r²SCAN gives tetragonal MnKCsCl4Br2 (I-4m2, No. 119) a theoretical bandgap of 0.8 eV.
HSE predicts that trigonal Ni2TiSi6 (P-3m1, No. 164) (-3% biaxial (0001) strain at constant perpendicular cell length) has a theoretical bandgap of 0.0 eV.
optB88-vdW predicts that orthorhombic iridium monophosphide (Pnma, No. 62) has a theoretical bandgap of 0.0 eV.
HSE gives tetragonal Sn4RhIr (P4/mmm, No. 123) a theoretical bandgap of 0.0 eV.
GGA-PBEsol predicts that rhombohedral Ni3CoMgO8 (R-3m, No. 166) ((11-20) biaxial strain, ε = +1.5%) has a theoretical bandgap of 0.0 eV.
GW (G₀W₀@r2SCAN) predicts that orthorhombic Ag2GeS3 (Cmc21, No. 36) has a theoretical bandgap of 1.7 eV. In experiments on Ag2GeS3 (Cmc21), the band gap is 2.04 eV (powder, UV-vis diffuse reflectance).
HSE06+D3 gives trigonal Bi2Sb4SeTe8 (P3m1, No. 156) a theoretical bandgap of 0.5 eV.
r2SCAN+rVV10 predicts that monoclinic C5FeO5 (C2/c, No. 15) ((001) biaxial strain, ε = -1%) has a theoretical bandgap of 3.8 eV.
TM predicts that Li3MoO3F3 (R3) has a theoretical bandgap of 4.3 eV.
r²SCAN predicts that trigonal CuNi2Co7 (P3m1, No. 156) (uniaxial strain ∥ [0001]: -1.2%) has a theoretical bandgap of 0.0 eV.
GGA-PBEsol predicts that YNi2B2 (Fddd) has a theoretical bandgap of 0.0 eV.
r2SCAN-L gives tetragonal Ni2CoFe5 (I4/mmm, No. 139) ((001) biaxial strain, ε = +2%) a theoretical bandgap of 0.0 eV.